DFT results

With HSE06, we obtain for Ba<sub>4</sub>ZnCd (Cmmm) (-4.5% (001) biaxial strain, out-of-plane dimension fixed) a calculated band gap of 0.0 eV.
Calculations on IrBr3 (C2/m) with r2SCAN+rVV10 yield a volume of 26 Å³/atom. As measured, IrBr3 (C2/m) has a volume of 25.96 Å³/atom (diffraction).
Calculations on BaSrCuO2Se (I4/mmm) (+1% biaxial strain in the (001) plane) with optB88-vdW yield a density of states within about 0.4 eV of the Fermi level of 0.389 states/eV per atom.
Calculations on Sr<sub>2</sub>Ca<sub>2</sub>Ru<sub>4</sub>SiGe<sub>3</sub> (I4mm) (+2.4% isotropic strain within the (001) plane) with PBEsol (remark: without LO-TO splitting) yield a highest zone-center phonon frequency of 349 cm-1.
With PBEsol, we obtain for TaNbW<sub>3</sub> (I4mm) an elastic constant C33 of 440.2 GPa, an elastic constant C44 of 97.82 GPa, a Drude plasma energy (mean over directions) of 7.213 eV, a Drude plasma energy (in the basal plane) of 7.561 eV, a Drude plasma energy (along c) of 6.461 eV and a resistivity times mean free path, ρλ (mean over directions) of 8.220 10⁻¹⁶ Ω m².
With r2SCAN, we obtain for V<sub>2</sub>MoO<sub>8</sub> (Cmm2) (+2% [001] uniaxial strain, lateral dimensions fixed) a calculated band gap of 1.4 eV.
With HSE06, we obtain for Sn3Ge4C (P3m1) a volume of 24 Å³/atom.
Calculations on Ta<sub>2</sub>NiPdAl<sub>2</sub> (C2/m) with SevenNet-l3i5 (machine-learned potential) (remark: without LO-TO splitting) yield a highest zone-center phonon frequency of 488 cm-1.
With r2SCAN+rVV10, we obtain for BaNiCu (P-6m2) a density of states within about 0.2 eV of the Fermi level of 0.600 states/eV per atom and a mean Fermi velocity of 4.058 10⁵ m/s.
Calculations on CsGaS<sub>2</sub>-mC16 (C2/c) with DD-r2SCANH yield a calculated band gap of 5.5 eV.
With AM05, we obtain for Ba<sub>2</sub>HfS<sub>4</sub> (I4/mmm) a formation energy of -1.9 eV/atom.
Calculations on HgInPTe (R3m) with PET-MAD-S 1.6 (machine-learned potential) yield a volume of 30 Å³/atom.